crystal & symmetry & case & method & remark & volume [Å³/atom] & observed \\
\hline
PdIn$_{2}$Br$_{4}$Cl$_{2}$ & No. 139 & -0.5% uniaxial strain along [001] & HSE06 hybrid DFT & - & 29.8 & - \\
TcPt3O6 & Cmmm & -3% biaxial strain in the (010) plane & rev-vdW-DF2 & - & 11.3 & - \\
Sc$_{6}$As$_{4}$TeS & No. 12 & +1% uniaxial strain along [001] & r2SCAN meta-GGA & - & 20.9 & - \\
CuInSe$_{2}$ & No. 46 & Ima2 order & PET-OMat-S (machine-learned potential) & - & 25.3 & CuInSe2 (I-42d): volume 24.24 Å³/atom (diffraction) \\
LuSc$_{2}$InN$_{4}$ & No. 10 & - & r2SCAN meta-GGA & - & 12.3 & - \\
Ti$_{3}$Ga$_{2}$ & No. 127 & - & HSE03 & - & 16.2 & - \\
TaNb$_{2}$TiCo$_{8}$ & No. 156 & - & r2SCAN meta-GGA & doubtful & 12.8 & - \\
TiAg$_{6}$Al & No. 25 & - & DFT (PBEsol) & - & 16.3 & - \\
BaCo2Si & Pmmn & - & r2SCAN meta-GGA & - & 20.8 & - \\
Cs2TiWN4 & I-4 & - & r²SCAN+SOC & - & 20.2 & - \\
Fe$_{2}$Mn & No. 12 & - & MEAM (force field) & - & 12.0 & - \\
Ti2NbHfSi4 & Pmmm & - & DFT-LDA & - & 14.9 & - \\
LuTaN$_{2}$ & No. 194 & - & MS2 & doubtful: the cell isn't fully relaxed & 11.4 & - \\
Ba$_{2}$BiPO$_{2}$Te$_{3}$ & No. 8 & - & r2SCAN meta-GGA & - & 29.2 & - \\
La2Sb & I4/mmm & +3.6% biaxial strain in the (001) plane & r2SCAN meta-GGA & - & 34.6 & unstrained La2Sb (I4/mmm): volume 32.32 Å³/atom (diffraction) \\
SnAg2BeTe3S & P1 & - & DFT-LDA & - & 25.9 & - \\